First-principles data

formula & space group & case & functional & remark & result & observed \\
\hline
lithium magnesium nitride & F$\bar{4}$3m, no. 216 & - & sX-LDA & - & calculated band gap 3.16 eV & LiMgN (alloy, Fm-3m): band gap 3.3 eV \\
TaNbAgS$_{4}$ & P3m1, no. 156 & free-standing 2D crystal, 2 layers thick & r2SCAN+D3(BJ) & - & density of states within about 0.2 eV of the Fermi level 0.374 states/eV per atom & - \\
lithium niobate-type magnesium titanium trioxide & - & point defect As$_{Ti}$, 1 in every 8 substituted & PBEsol & doubtful & largest spin moment on one atom 0.068 μB & - \\
In$_{4}$Al$_{3}$PAs$_{6}$ & R3m, no. 160 & point defect In$_{i}$ (q = 0), 42-atom supercell, referenced to the pure elements & OFR2 & doubtful: it includes the strain energy of another functional's geometry & defect formation energy 3.11 eV & - \\
marcasite-type ruthenium dinitride & - & (100) slab, 4.1 Å thick film & PBEsol & - & work function 4.84 eV & - \\
tetragonal zircon BiVO4 & I41/amd & W substituting for V, 25% W & mBJ & - & net spin moment of the cell 1 μB; largest spin moment on one atom 0.457 μB & - \\
IrRhGa$_{8}$Al$_{2}$ & I422, no. 97 & - & PBEsol & - & volume 16.3 Å³ per atom & - \\
Ni4Cu3Al & I4/mmm & (100) surface, 3.6 Å film & HSE06 & - & work function 4.82 eV & - \\
BaMoSbO$_{6}$ & P312, no. 149 & - & r2SCAN & - & volume 15.6 Å³ per atom & - \\
tau-manganese aluminum & - & point defect Ag$_{Mn}$, 1 in every 16 substituted & vdW-DF2 & doubtful & net spin moment of the cell 33.34 μB & - \\
ZrCo4P2 & P42/mnm & neutral P vacancy, 28-atom cell, from the pure elements & BEEF-vdW & doubtful: it includes the strain energy of another functional's geometry & defect formation energy 3.32 eV & - \\
ordered Sn$_{0.125}$Ge$_{0.625}$Si$_{0.25}$ & Pm, no. 6 & point defect Ge$_{Sn}$ (q = 0), 32-atom supercell, referenced to the pure elements & r2SCAN & - & defect formation energy -0.35 eV & - \\
CsK4CuBi2 & R-3m & - & HSE06 & - & volume 40.0 Å³ per atom & - \\
Na2CaP2O7 & P-1 & Ge substituting for P (site 2 of 2), 1 in 8 & r2SCAN+D3(BJ)-ATM & - & net spin moment of the cell 1 μB; largest spin moment on one atom 0.722 μB & - \\
strontium tellurate & - & (100)-cut slab, ~8 Å thick, outermost O replaced by S & HSE06 & - & calculated smallest direct gap 0.263 eV & - \\
Cu$_{10}$In$_{5}$B$_{5}$AsS$_{19}$ & P1, no. 1 & - & PBEsol & doubtful: the moment doesn't fit the electron count, so bands are partly filled on this k-mesh & largest spin moment on one atom 0.101 μB & - \\